W<sub>2</sub>IrNi in Pmmm, No. 47
functional: DFT (LDA)
mean atomic volume: 14 A^3/atom

ordered Sn<sub>0.5</sub>Ge<sub>0.5</sub> in Pmna, No. 53, +2% axial strain in the [010] direction
functional: hybrid DFT (HSE06)
mean atomic volume: 29 A^3/atom

ordered PbHf<sub>0.5</sub>Ti<sub>0.5</sub>O<sub>3</sub> in Imm2, No. 44
functional: MACE-MPA-0 (machine-learned potential)
mean atomic volume: 15 A^3/atom

Mn3ZnS2Te2 in Pm
functional: hybrid DFT (HSE06)
mean atomic volume: 26 A^3/atom

NaMg<sub>3</sub>ZnPAs<sub>2</sub> in Pmm2, No. 25
functional: PET-OMat-S+D3(BJ) (machine-learned potential)
mean atomic volume: 21 A^3/atom

Ge<sub>3</sub>Pb<sub>2</sub>C<sub>3</sub> in Fmm2, No. 42
functional: hybrid DFT (HSE06)
mean atomic volume: 17 A^3/atom

ordered Mg<sub>0.5</sub>Cd<sub>0.5</sub>S in R3m, No. 160, pressure: 3 GPa
functional: DFT-PBEsol
mean atomic volume: 23 A^3/atom

Sr<sub>2</sub>SiO<sub>4</sub> in I4/mmm, No. 139
functional: WC
mean atomic volume: 12 A^3/atom

rock-salt SnSe in Fm-3m, No. 225
functional: hybrid DFT (HSE06)
mean atomic volume: 27 A^3/atom
experiment: volume = 27.27 Å³/atom (diffraction)

Sn2SiS2Se4 in P3m1, at 1 GPa
functional: r²SCAN+D3(BJ)
mean atomic volume: 23 A^3/atom

ordered Zr<sub>0.5</sub>Ti<sub>0.5</sub>Se<sub>1.5</sub>Te<sub>0.5</sub> in P3m1, No. 156
functional: rVV10
mean atomic volume: 26 A^3/atom

ordered In<sub>0.5</sub>Ga<sub>0.25</sub>Al<sub>0.25</sub>As<sub>0.25</sub>Sb<sub>0.75</sub> in Cm, No. 8
functional: DFT (r2SCAN)
mean atomic volume: 30 A^3/atom